Simulation summary

Hf2CB (space group R-3m) / MACE-MPA-0 (machine-learned potential) / lowest optical phonon at the zone centre (negative if imaginary) 110.6 cm⁻¹
LaIrSi3 (space group I4mm), biaxially strained by +2% in the (001) plane / PBEsol / density of states within about 0.2 eV of the Fermi level 0.341 states/eV per atom / Drude plasma energy (mean over directions) 3.999 eV / Drude plasma energy (in the basal plane) 3.982 eV / Drude plasma energy (along c) 4.034 eV / resistivity times mean free path, ρλ (mean over directions) 18.27 10⁻¹⁶ Ω m² / resistivity times mean free path, ρλ (in the basal plane) 18.93 10⁻¹⁶ Ω m²
sodium azide (NaN3) (space group R-3m), at 5 GPa / r2SCAN / calculated smallest direct gap 4.682 eV
potassium bromide (KBr) (space group Fm-3m), in the KI lattice / GW (G0W0@PBEsol) / calculated smallest direct gap 6.725 eV [experiment: unstrained KBr (Fm-3m): band gap = 7.6 eV]
hexagonal nickel monotelluride / PBEsol / lowest optical phonon at the zone centre (negative if imaginary) 101.0 cm⁻¹ / resistivity from phonons at 300 K (in the basal plane) 17.62 μΩ cm / resistivity from phonons at 300 K (along c) 13.00 μΩ cm / electron-phonon coupling constant λ 0.471 / electrons' mean free path at 300 K 6.176 nm
shandite-type Ni3Sn2S2, +2.4% uniaxial deformation along [0001], cell otherwise fixed / PBEsol / density of states within about 0.2 eV of the Fermi level 0.550 states/eV per atom / energy relative to the unstrained cell 5.043 meV/atom / uniaxial stress, positive in tension 3.847 GPa
B3 beryllium selenide / GW (G0W0@PBE) / calculated smallest direct gap 5.655 eV [experiment: smallest direct gap = 5.5 eV (zincblende, direct gap at zone centre)]
diplatinum silicide (Pt2Si) (space group I4/mmm), uniaxial strain ∥ [100]: +2.25% / r2SCAN / resistivity at 300 K 4.4 μΩ cm [experiment: Pt2Si (I4/mmm): resistivity = 35.2 μΩ cm (film, 295 K, four-point probe)]
Ta2VN3 (space group P-6m2) / PBEsol / density of states within about 0.2 eV of the Fermi level 0.078 states/eV per atom / shear modulus (Hill average) 254.2 GPa / Young's modulus (Hill average) 615.1 GPa / elastic constant C11 655.9 GPa / elastic constant C12 201.7 GPa / elastic constant C13 151.1 GPa
VTiC (space group R3m) / rev-vdW-DF2 / density of states within about 0.2 eV of the Fermi level 0.891 states/eV per atom / mean Fermi velocity 2.650 10⁵ m/s
ScYAl2N4 (space group P4mm) / MS2 / hole mass (harmonic mean over directions) 0.385 m_e
hexagonal lanthanum sesquioxide / PBEsol / lowest optical phonon at the zone centre (negative if imaginary) 103.9 cm⁻¹ / mean lattice thermal conductivity at 300 K 4.104 W/(m K) / lattice thermal conductivity across the c axis at 300 K 4.147 W/(m K) / lattice thermal conductivity along the c axis at 300 K 4.016 W/(m K) / mean lattice thermal conductivity at 300 K with a single isotope of each element 4.105 W/(m K)